First-principles data

According to DFT (r2SCAN), AlIn3Sn2S2 (C2) has an E_form of -0.34 eV per atom.

At the DFT (PBEsol) level, Ca2MgB2O6 (C2/m) shows an E_form of -2.88 eV per atom.

At the r2SCAN+rVV10 level, Li2ReCl6 (R-3) (remark: doubtful: it includes the strain energy of another functional's geometry) shows an E_form of -1.46 eV per atom.

According to RPA@r2SCAN, TaAlB4 (P6/mmm) (remark: doubtful: it includes the strain energy of another functional's geometry) has an E_form of -0.38 eV per atom.

According to DFT (PBEsol), In3Ga2AsSb4 (R3m) has an E_form of -0.10 eV per atom.

According to MS0, Zr2NbC3 (I4/mmm) has an E_form of -0.76 eV per atom.

According to DFT (r2SCAN), ScPdGa (P-6m2) has an E_form of -0.86 eV per atom.

At the OFR2 level, alpha2-trititanium aluminide (remark: doubtful: it includes the strain energy of another functional's geometry) shows an E_form of -0.29 eV per atom. Measurements on Ti3Al (P63/mmc) find a formation enthalpy of -100 kJ/mol.

At the DFT (PBEsol) level, Ga2Al2N3P (Cmm2) shows an E_form of -0.69 eV per atom.

According to DFT (PBEsol), ordered In0.5Ga0.5Se (P-1) has an E_form of -0.45 eV per atom.

According to rMS-RPBEl, TaTi2Mo5 (I4/mmm) has an E_form of -0.10 eV per atom.

At the DFT (LDA) level, Mn4GaC (I422) (remark: not the ground state; doubtful) shows an E_form of 0.40 eV per atom.